Computed values

HSE06@PBE run on Ag6GeMoS8 (Pm, no. 6) finished: calculated direct band gap = 1.817 eV
PBEsol run on In3Cu5O4 (C2) finished: B0 = 32 GPa
PBEsol run on YSc2InN4 (P2/m), +0.75% biaxial strain in the (001) plane finished: cell volume per atom = 12.4 Å^3/atom
PET-MAD-S 1.6 (machine-learned potential) run on α-trilithium nitride, ε_biax = -3% in the (10-10) plane finished: cell volume per atom = 10.4 Å^3/atom [observed: unstrained Li3N (P6/mmm): volume = 11.36 Å³/atom (diffraction)]
PET-MAD-S 1.6 (machine-learned potential) run on Zn2HgSTe2 (P3m1, no. 156) (remark: without LO-TO splitting) finished: highest-frequency Γ mode without LO–TO splitting = 264 cm^-1
r²SCAN run on ZrNbCN (P4/mmm, no. 123) finished: lowest ω_opt(Γ) (< 0 if imaginary) = 196.0 cm^-1
LDA run on niobium palladium silicide NbPdSi2 (P2_1/m, no. 11), external pressure of 6 GPa finished: density of electronic states g(E) within roughly 0.2 eV on either side of the Fermi level = 0.386 states/eV per atom
WC run on Hf2Ti5N7 (C2/m), C2/m order with 48% unlike pairs finished: calculated energy band gap = 0.00 eV